Benchmark for La3Os2O10 (C2/m)

Volume: calculated: DFT (r2SCAN) 13.18 Å³/atom; DFT (PBE) 13.42 Å³/atom | expt.: 13.17 Å³/atom (diffraction)